Computed values

Q: What does PBEsol give for ordered GaP₀.₅Sb₀.₅ (R3m) (uniaxial strain ∥ [0001]: -1.2%)?
A: The volume is 24.0 Å³ per atom.

Task: estimate the PBEsol result for Al₃Ga₃P₂Sb₄ (P3m1).
Answer: volume 25.8 Å³ per atom

In experiments on Pd3Ta (I4/mmm), the volume is 15.01 Å³/atom (diffraction).
Task: estimate the r2SCAN result for Pd₃Ta (R3̄m).
Answer: volume 15.3 Å³ per atom

Q: What does r2SCAN give for BCuS₂ (I4̄2d)?
A: The volume is 14.0 Å³ per atom.

Task: estimate the PBEsol result for Be3ZnO4 (I-42m).
Answer: volume 7.9 Å³ per atom

Q: What does HSE06 give for Ba₂Sb (I4/mmm)?
A: The volume is 43.4 Å³ per atom.

Task: estimate the mBEEF result for RuAl2 (Fddd) (+0.75% uniaxial strain along [010]).
Answer: volume 13.7 Å³ per atom

Task: estimate the r2SCAN result for Au₄Sn (I4̄2m).
Answer: volume 21.7 Å³ per atom

Task: estimate the LDA result for ScRhCuAl (F-43m).
Answer: volume 14.3 Å³ per atom

Q: What does LDA give for CuIn (P6₃/mmc)?
A: The volume is 17.4 Å³ per atom.

Task: estimate the r2SCAN result for KN₂Ta (I4̄2d).
Answer: volume 18.4 Å³ per atom

Q: What does PBEsol give for Mg4Bi2AsPO12 (Amm2) (at 1.5 GPa)?
A: The volume is 12.5 Å³ per atom.

Task: estimate the CAM-B3LYP result for Br₆Cs₂SrZn (Fm3̄m).
Answer: volume 36.2 Å³ per atom

Q: What does SevenNet-l3i5 (machine-learned potential) give for Mn₃Nb₂Ti (P4/mmm) (uniaxial strain ∥ [100]: -0.5%)?
A: The volume is 14.0 Å³ per atom.

Q: What does LDA give for AsBaISr (R3m) (-0.8% isotropic strain within the (112̄0) plane)?
A: The volume is 35.6 Å³ per atom.

Q: What does HISS give for Nb₅Rh (P2/m)?
A: The volume is 16.9 Å³ per atom.

Q: What does PBEsol give for Si4C3Ge (P-43m)?
A: The volume is 12.6 Å³ per atom.

Q: What does r2SCAN give for SrCa2N2 (P-3m1)?
A: The volume is 18.6 Å³ per atom.

Q: What does r2SCAN+rVV10 give for Ti2PdNi3Al2 (P-4m2)?
A: The volume is 13.1 Å³ per atom.

In experiments on CaO3Si (C2/c), the volume is 13.27 Å³/atom (diffraction).
Task: estimate the PET-MAD-S 1.6+D3(BJ) (machine-learned potential) result for two-layer pseudowollastonite (CaO₃Si).
Answer: volume 13.1 Å³ per atom

Q: What does PET-OMat-S (machine-learned potential) give for InNZr₂ (P6₃/mmc) (uniaxial strain ∥ [0001]: -0.75%)?
A: The volume is 17.6 Å³ per atom.

Q: What does optB88-vdW give for LaMo₅ (P4/mmm)?
A: The volume is 18.3 Å³ per atom.

Q: What does PBEsol give for Ag₃Pd₅ (Cmmm) (uniaxial strain ∥ [010]: -0.8%)?
A: The volume is 15.2 Å³ per atom.

Q: What does r2SCAN give for ordered BaZr₀.₅Hf₀.₅O₃ (P4/mmm)?
A: The volume is 14.7 Å³ per atom.

Q: What does r2SCAN give for ordered Ba₀.₅Sr₀.₅SeO₄ (R3̄)?
A: The volume is 15.8 Å³ per atom.

Task: estimate the r2SCAN+rVV10 result for CoGaNi₂ (P4/mmm).
Answer: volume 11.2 Å³ per atom

Q: What does PET-OMAD-S (machine-learned potential) give for CuNb₂OS₅ (P1)?
A: The volume is 20.3 Å³ per atom.

Q: What does PET-OMat-S+D3(BJ) (machine-learned potential) give for SSeW (P3̄m1) (-1.6% isotropic strain within the (0001) plane)?
A: The volume is 18.3 Å³ per atom.

Q: What does r2SCAN give for Ag4CaSb2 (R-3m)?
A: The volume is 22.4 Å³ per atom.

Task: estimate the vdW-DF2 result for Cu₃Nb₂ (Immm).
Answer: volume 15.7 Å³ per atom

Q: What does rVV10 give for CdI2-type HfSe₂ (-3.6% isotropic strain within the (0001) plane)?
A: The volume is 24.4 Å³ per atom.

Q: What does r2SCAN give for Ca₂GaSi₃ (Pmm2)?
A: The volume is 20.8 Å³ per atom.